Computed values

corundum-type In2O3 [R-3c], Re substituting for In, 1 in 16; LDA (remark: doubtful: the moment doesn't fit the electron count, so bands are partly filled on this k-mesh); calculated largest gap near E_F: 1.148 eV; calculated highest occupied to lowest unoccupied eigenvalue gap: 0.000 eV; vs lab value: undoped In2O3 (corundum (α), R-3c): optical gap = 3.7 eV
Ga4AsSb3 [P-4m2], Pb substituting for Ga (next to 2 As and 2 Sb), 1 in 16; r2SCAN (remark: doubtful); substitution energy: 1.23 eV
BeHg3S4 [Cm], neutral Hg vacancy (site 2 of 3), 32-atom cell, from the pure elements; PBEsol; defect formation energy: 2.08 eV
ZrTa2AlC4 [P1]; PBEsol; mean atomic volume: 11.1 Å^3/atom
Al2Se4Zn [I-42m, #121]; sX-LDA; calculated electronic band gap: 2.68 eV; vs lab value: Al2Se4Zn (I-4): band gap = 3.52 eV (13 K, optical energy gap)
LaMg4Sr [F-43m, #216]; r2SCAN; average DOS within approximately ±0.4 eV of the Fermi level: 0.766 states/eV per atom
CrS2 [R3m, #160], sheet, 3 layers; r2SCAN+D3(BJ); effective mass of electrons: 0.83 m₀
Ag3Br2Cl2 [P-1, #2]; r2SCAN; length of lattice vector a: 4.039 Å; b lattice parameter: 6.564 Å; cell length c: 6.732 Å
AsLa8S3Te4 [R-3m, #166], neutral As-on-S antisite (As(S)), 32-atom cell, from the pure elements; HSE06 (remark: doubtful: it includes the strain energy of another functional's geometry); defect formation energy: 0.79 eV
Co4Ni8Pt [C2/m, #12]; HSE12s (remark: doubtful: the cells may be in different spin or electronic states, so their differences needn't come from the stated change); largest on-site spin moment: 2.448 Bohr magnetons
C15 Fe2Hf; PBEsol; average DOS within approximately ±0.4 eV of the Fermi level: 0.891 states/eV per atom; spin polarisation in the vicinity of the Fermi level: -10.49 %; largest on-site spin moment: 1.750 Bohr magnetons
(010) Ag3Cu4 surface [Cm, #8], 4.1 Å film; r2SCAN; average DOS within approximately ±0.2 eV of the Fermi level: 0.300 states/eV per atom
Ba3O9Sn2Ta [P2/m, #10], neutral vacant Ba site (Va(Ba)) (site 1 of 2), 30-atom cell, from the pure elements; r2SCAN; defect formation energy: 3.47 eV
KRbS [Pnma, #62], Ca-on-Rb substitution (Ca(Rb)), 1 in 8; LDA (remark: doubtful); total magnetic moment per cell: 0.004 Bohr magnetons; largest on-site spin moment: 0.002 Bohr magnetons
Mg3O4Zn [Imm2, #44]; TASK; calculated largest gap near E_F: 4.374 eV; calculated highest occupied to lowest unoccupied eigenvalue gap: 4.374 eV
Cs2F7Pa [C2/c, #15], neutral vacant F site (Va(F)) (site 1 of 4), 40-atom cell; HSE06; calculated largest gap near E_F: 5.798 eV; calculated highest occupied to lowest unoccupied eigenvalue gap: 0.166 eV; total magnetic moment per cell: 1 Bohr magnetons; largest on-site spin moment: 0.763 Bohr magnetons
FeRuScZr [F-43m, #216]; vdW-DF-cx (remark: doubtful: it includes the strain energy of another functional's geometry); formation energy from the elements: -0.41 eV per atom
Ge2Mn [I4/mcm, #140]; r2SCAN; calculated electronic band gap: 0.00 eV
NaReF6 [Fm-3m], (110) surface, 8.9 Å film; r2SCAN; avg. NN distance r_NN: 1.928 Å; film thickness t from the outermost nuclear positions: 8.528 Å; minimum nearest-neighbour distance: 1.845 Å
Ba2O6SnZr [Fm-3m, #225]; DD-r2SCANH; calculated electronic band gap: 6.85 eV; vs lab value: BaZr0.5Sn0.5O3 (alloy, Pm-3m): band gap = 4.2 eV (UV-vis diffuse reflectance at room temperature)
CoPt5Ni4 [P4/mmm], (110) surface, 3.8 Å film; PBEsol+DMFT; calculated electronic band gap: 0.00 eV
AlB2-type YB2 [P6/mmm], In substituting for Y, 1 in 8; PBEsol; average DOS within approximately ±0.4 eV of the Fermi level: 0.310 states/eV per atom
Sr6SeTe5 [C2/m], (010) surface, 20.8 Å film; HSE12s; VBM depth below vacuum: 4.69 eV
VSn2Pt2Se10 [P-3m1], neutral V interstitial, 45-atom cell; PBEsol+DMFT; largest long-lived d-shell local moment in the paramagnetic state: 2.408 Bohr magnetons; instantaneous d-shell moment (maximum over sites): 2.726 Bohr magnetons
Co4CN [Fdd2]; r2SCAN (remark: doubtful); formation energy from the elements: 0.17 eV per atom
Ag9ZnIn2 [P4/mmm], neutral Ag interstitial, 24-atom cell; HSE03; average DOS within approximately ±0.4 eV of the Fermi level: 0.248 states/eV per atom
LiAgC2 [P-6m2], (11-20) surface, 7.5 Å film; PBEsol; VBM depth below vacuum: 6.70 eV
Ca2GaPt4Si3 [C222, #21], Al-on-Si substitution (Al(Si)) (5-fold site), 1 in 9; SevenNet-l3i5 (machine-learned potential); substitution energy: -0.11 eV
Pd2Se2Y7 [Imm2, #44]; MACE-MPA-0 (machine-learned potential) (remark: without LO-TO splitting); highest Γ-point phonon frequency: 154 cm⁻¹
Mg2Ga [R32], (10-10) surface, 9.2 Å film; HSE12; average DOS within approximately ±0.2 eV of the Fermi level: 0.317 states/eV per atom
(100) MoTa4 surface [I4/m, #87], 18.2 Å film; r2SCAN+D3(BJ); surface energy per unit area: 3.53 J/m²
(11-20) Al3CoRu2 surface [P-3m1, #164], 10.4 Å film; r2SCAN (remark: doubtful); surface energy per unit area: 2.37 J/m²